At the r2SCAN+rVV10 level, SnCdTe$_2$ (tin cadmium telluride) (space group P3m1) (biaxial ε$_∥$ = +3%, (0001) plane) shows a lattice constant a of 4.619 Å, a lattice constant c of 16.34 Å, a density of 5.349 g/cm³, an average distance from each atom to its closest neighbor of 2.866 Å, a minimum distance from Te to its nearest neighbors of 2.746 Å and a longest Te bond length in the first coordination shell of 3.014 Å. At the AM05 level, MgTlCl3 (space group Pm-3m) shows a cell volume per atom of 24.8 Å3/atom. At the r2SCAN level, Zn$_3$PdAg intermetallic (space group C2/c) (at p = 2.5 GPa) (remark: without LO-TO splitting) shows a maximum zone-center phonon frequency (no LO-TO splitting) of 217 cm^-1. According to PBEsol, Ag2Ga2GeO6 (space group C2/m) (at 12 GPa) has a cell volume per atom of 11.2 Å3/atom. According to r2SCAN+SOC, NiRu intermetallic (space group P4/mmm) (using the NiPt cell parameters) has a calculated band gap of 0.00 eV. According to r2SCAN+SOC, Al$_5$GaN$_3$As$_3$ (space group P3m1) has a DOS within ~0.4 eV of E$_F$ of 0.070 states/eV per atom. According to MS-PBEl, AgSn intermetallic (space group Amm2) has a DOS within ~0.2 eV of E$_F$ of 0.324 states/eV per atom. At the HSE06 level, HgAg$_2$GeSe$_2$Te$_2$ (space group Fmm2) (under uniaxial strain of +3% in the [100] direction, other dimensions fixed) shows a calculated band gap of 0.46 eV. At the DD-RSH-CAM level, scheelite-type yttrium vanadate (space group I4$_1$/a) (biaxial ε$_∥$ = -3%, (100) plane) shows a calculated band gap of 5.58 eV. Measurements on unstrained YVO4 (zircon, I41/amd) find a band gap of 3.8 eV (single crystal, optical absorption and reflectance). According to PBEsol, CdZn$_5$Te$_6$ (cadmium zinc telluride) (space group P3m1) (remark: without LO-TO splitting) has a maximum zone-center phonon frequency (no LO-TO splitting) of 198 cm^-1. At the r2SCAN level, TiHf$_2$B$_6$ (titanium hafnium boride) (space group P6/mmm) shows a density of 9.151 g/cm³, an average distance from each atom to its closest neighbor of 2.004 Å, a lattice constant a of 5.369 Å, a lattice constant c of 3.414 Å and a mean Ti-site bond distance (CN = 12) of 2.459 Å. At the optB88-vdW level, HfCdGa$_2$ intermetallic (space group P4/mmm) (remark: without LO-TO splitting) shows a maximum zone-center phonon frequency (no LO-TO splitting) of 196 cm^-1. At the r2SCAN level, Fr2PI4Br (space group I4mm) shows a directionally averaged hole effective mass (harmonic mean) of 1.419 m_0, a frequency of the highest optical mode at Γ in the computed cell of 359.4 cm^-1 and a mixing enthalpy with respect to I4mm Fr$_2$PBr$_5$ and I4mm Fr$_2$PI$_5$ of 2.055 meV per atom. According to r2SCAN+rVV10, MnFe$_2$Co$_3$ intermetallic (space group P4/mmm) (biaxial ε$_∥$ = -2.4%, (110) plane) has a DOS within ~0.2 eV of E$_F$ of 0.176 states/eV per atom, a spin polarization ratio near the Fermi energy of 64.69 %, a largest single-site spin moment (m$_{max}$) of 3.292 μB, a strain energy E$_s$ of 20.14 meV per atom and a mean biaxial stress (tension positive) of -12.43 GPa. According to mTASK, SrLa2SnO6 (space group R3) (at 4 GPa) has a calculated minimum direct energy gap of 6.209 eV. At the PET-OMat-S (machine-learned potential) level, KTlS$_2$ (potassium thallium sulfide) (space group P-6m2) shows a cell volume per atom of 31.3 Å3/atom. At the PBEsol level, Ba2LiAgP2 (space group C2/m) shows a directionally averaged hole effective mass (harmonic mean) of 0.226 m_0, a G$_H$ of 33.47 GPa, a Young's modulus (Voigt–Reuss–Hill average) of 82.13 GPa, a frequency of the highest optical mode at Γ in the computed cell of 380.9 cm^-1, a mixing enthalpy with respect to P63/mmc BaAgP and P63/mmc BaLiP of -0.248 meV per atom and a Poisson's ratio from the Hill-averaged bulk and shear moduli of 0.227. According to PBEsol, LuCu$_4$In intermetallic (space group F-43m) (biaxial ε$_∥$ = +2.4%, (001) plane) has a lowest ω$_{opt}$(Γ) (< 0 if imaginary) of 103.1 cm^-1. At the BEEF-vdW level, tetragonal Br2 I4 Mo1 Rb2 (space group I4/mmm) shows a cell volume per atom of 41.9 Å3/atom. At the r2SCAN+D3(BJ) level, Bi$_3$SbSe$_2$Te$_4$ (space group R3m) (ε_[1-100] = -0.75%, uniaxial) shows a calculated band gap of 0.74 eV. According to rVV10, diniobium pentoxide (space group Pmmn) has a lowest ω$_{opt}$(Γ) (< 0 if imaginary) of 37.40 cm^-1. At the AM05 level, In$_8$P$_4$As$_3$Sb (space group P3m1) shows a cell volume per atom of 27.7 Å3/atom. According to r2SCAN, Li$_2$BaSiTe$_3$Se (space group Cm) has a cell volume per atom of 30.3 Å3/atom. At the PBEsol level, MoCs$_2$O$_2$S$_2$ (space group C2/c) (biaxial ε$_∥$ = -3.6%, (001) plane) (remark: without LO-TO splitting) shows a maximum zone-center phonon frequency (no LO-TO splitting) of 873 cm^-1.